Calculated properties

Calculations on CrPSiO (Pmc21, No. 26) (AFM ↑↑↓↓) with PBEsol (remark: doubtful) yield a total energy with respect to the solution started from parallel spins of -91.09 meV per Cr atom.

With r2SCAN, we obtain for CaMgMo2N6 (P1, No. 1) (biaxially strained by +1% in the (010) plane) a cell volume per atom of 14.2 Å³ per atom.

With PET-OMat-S (machine-learned potential), we obtain for TiTa2CoAl8 (Pmm2) a lowest zone-center optical phonon frequency (negative if imaginary) of 82.83 1/cm.

Calculations on Mn2Fe3Pt2Co (Pmm2, No. 25) with r2SCAN (remark: doubtful: it relaxed to a cell whose proportions differ from the given one's by over 8%) yield a formation energy from the elements of -0.29 eV per atom.

Calculations on Zr3TiAs4 (P3m1) with SevenNet-l3i5 (machine-learned potential) yield a polycrystalline shear modulus in the Voigt-Reuss-Hill approximation of 49.65 GPa, an E_VRH of 129.9 GPa, a C11 of 155.1 GPa, a C12 of 77.19 GPa, a C13 of 98.68 GPa and a C33 of 164.0 GPa.

With HSE06, we obtain for CrRh (Amm2) (remark: doubtful: it includes the strain energy of another functional's geometry) a formation energy from the elements of 0.46 eV per atom.

Calculations on In2O3 (Pbcn, No. 60) (strained +1.2% in shear between [001] and [010]) with PBEsol (remark: doubtful) yield a directionally averaged hole effective mass (harmonic mean) of 2.002 m₀.

Calculations on Na2SrSiSe4 (I-42m) with r2SCAN yield a theoretical band-gap energy of 2.78 eV.

With r2SCAN, we obtain for SrRhNiBiSb (P4/nmm, No. 129) (strained +6.75% in shear between [100] and [001]) a theoretical band-gap energy of 0.00 eV.

Calculations on C6GeSi5 (P3m1) with LDA (remark: doubtful: it includes the strain energy of another functional's geometry) yield a formation energy from the elements of 0.48 eV per atom.

Calculations on V8Cr (I4/mmm) with PET-OMat-S (machine-learned potential) yield a formation energy from the elements of -0.02 eV per atom.

With LDA, we obtain for MoCo3 (P4/mmm, No. 123) a N(E) within ~0.2 eV of EF of 1.188 states/eV per atom, a spin polarisation in the vicinity of the Fermi level of -35.27 % and a largest single-site spin moment (m_max) of 1.537 μB.

With HSE12s, we obtain for Mo4ZrN4 (I4/m) a theoretical band-gap energy of 0.00 eV.

Calculations on InBr (Cmcm) (-4.5% biaxial strain in the (010) plane) with HSEsol yield a theoretical minimum direct band gap of 1.285 eV. In experiments on unstrained InBr (Cmcm), the smallest direct gap is 2.33 eV (2 K, polarised reflection).

Calculations on URuGa (P-62m, No. 189) (+1.5% [0001] uniaxial strain) with PBEsol yield a net spin moment of 0.49 μB per atom.

With r2SCAN, we obtain for BaIn4Sb2 (C2/m, No. 12) (strained +0.75% in shear between [001] and [010]) a theoretical band-gap energy of 0.00 eV.

Calculations on FrLiHgTe2 (I-4m2) with PBEsol yield an extinction coefficient at 193 nm of 1.923.

With r2SCAN, we obtain for KLaSiSe2S2 (P21, No. 4) a conduction-band effective mass of 1.45 m₀.

With PET-OMat-S (machine-learned potential), we obtain for V3Hf3GeSi2 (P-62m, No. 189) a polycrystalline shear modulus in the Voigt-Reuss-Hill approximation of 50.53 GPa, an E_VRH of 135.8 GPa, a C11 of 216.8 GPa, a C12 of 132.5 GPa, a C13 of 100.3 GPa and a C33 of 204.5 GPa.

Calculations on Ir2Ni (P-3m1, No. 164) (+1.5% (11-20) biaxial strain, out-of-plane dimension fixed) with vdW-DF2 yield a N(E) within ~0.2 eV of EF of 1.364 states/eV per atom and a mean Fermi velocity ⟨vF⟩ of 3.810 10⁵ m/s.

Calculations on VNi8 (I4/mmm) with PBEsol yield a N(E) within ~0.2 eV of EF of 1.241 states/eV per atom, a spin polarisation in the vicinity of the Fermi level of -30.11 % and a largest single-site spin moment (m_max) of 0.225 μB.

With MACE-MPA-0 (machine-learned potential), we obtain for MoFe3B4 (Cc, No. 9) a polycrystalline shear wave velocity of 4.193 km s⁻¹ and a Debye temperature ΘD from the average sound velocity of 680.8 K.

With MACE-MPA-0 (machine-learned potential), we obtain for Ba2Al2O5 (P4/mmm) (remark: without LO-TO splitting) an ω_max(Γ) of 759 1/cm.

Calculations on Ru3PtAl4 (R-3m) with PET-OMat-S (machine-learned potential) yield a lowest zone-center optical phonon frequency (negative if imaginary) of 123.2 1/cm.

With SevenNet-0 (machine-learned potential), we obtain for Li3SbSSe3 (R3m, No. 160) a cell volume per atom of 32.0 Å³ per atom.

Calculations on Ta2ReS2Se4 (P3m1) with r2SCAN yield a N(E) within ~0.2 eV of EF of 0.678 states/eV per atom.

With TPSS, we obtain for Zr3TaGa2 (P-3m1) (on the lattice of Zr3TaSn2) a N(E) within ~0.2 eV of EF of 0.924 states/eV per atom.

With PBEsol, we obtain for Ni3Co7 (C2/m, No. 12) a N(E) within ~0.2 eV of EF of 1.060 states/eV per atom, a spin polarisation in the vicinity of the Fermi level of -70.37 % and a largest single-site spin moment (m_max) of 1.639 μB.

Calculations on Co2FeB2 (P4/mbm) with PBEsol yield a N(E) within ~0.2 eV of EF of 0.849 states/eV per atom, a spin polarisation in the vicinity of the Fermi level of -14.74 %, a polycrystalline shear modulus in the Voigt-Reuss-Hill approximation of 96.19 GPa, an E_VRH of 259.8 GPa, a C11 of 367.3 GPa and a C12 of 233.4 GPa.

Calculations on Pt2CuAl4 (I4/mmm, No. 139) (at the lattice parameters of Co2CuAl4) with HSE06 yield a N(E) within ~0.2 eV of EF of 0.239 states/eV per atom.

With PBEsol, we obtain for Ta3Tl2S6 (R32, No. 155) a formation energy from the elements of -1.05 eV per atom.

Calculations on In2Ga3As3Sb2 (R3m, No. 160) with WC (remark: doubtful: it includes the strain energy of another functional's geometry) yield a formation energy from the elements of -0.16 eV per atom.